Computed values

According to DD-r2SCANH with spin-orbit coupling, LuOI [P4/nmm] has a calculated electronic band gap of 4.89 eV.

At the HSE level, SiB2O5 [P-6] shows a calculated electronic band gap of 7.57 eV.

According to HSE, Ca2Sb [I4/mmm] has a calculated electronic band gap of 0.43 eV.

At the r²SCAN level, MoNbScO7 [R3] shows a calculated electronic band gap of 3.89 eV.

According to HSE, La4N2S3 [Pnnm] has a calculated electronic band gap of 1.93 eV.

According to r²SCAN, Fe2BaSbO6 [P2_1/m] has a calculated electronic band gap of 0.66 eV.

At the r²SCAN level, SnPtS [Pca2_1] shows a calculated electronic band gap of 0.75 eV.

At the r2SCANh level, SnMg2P2Te [I-4m2] shows a calculated electronic band gap of 1.60 eV.

According to r2SCAN+U, V2Mn2O7 [P-31m] has a calculated electronic band gap of 1.96 eV. Experiment gives V2Mn2O7 (beta, monoclinic thortveitite-like, C2/m) a band gap of 1.75 eV (powder, UV-vis diffuse reflectance).

At the DD-RSH-CAM with spin-orbit coupling level, ScHBrCl [P6_3mc] shows a calculated electronic band gap of 4.77 eV.

According to HSE, α-LiIO3 has a calculated electronic band gap of 5.10 eV. When it is measured, the optical gap is 4.0 eV (single crystal, approximate one-photon absorption edge).

At the HSE level, TiZr2S6 [P-31m] shows a calculated electronic band gap of 1.34 eV.

At the PBE+D3 level, GaSbTe3 [R3m] shows a calculated electronic band gap of 0.00 eV.

According to r²SCAN, half-Heusler BiMgLi has a calculated electronic band gap of 1.07 eV. Measurements on it find a band gap of 0.4 eV (antifluorite type).

At the HSE level, NaK20Cs6F27 [Fm-3m] shows a calculated electronic band gap of 7.58 eV.

At the r²SCAN level, U4BC3 [C2/m] shows a calculated electronic band gap of 0.00 eV.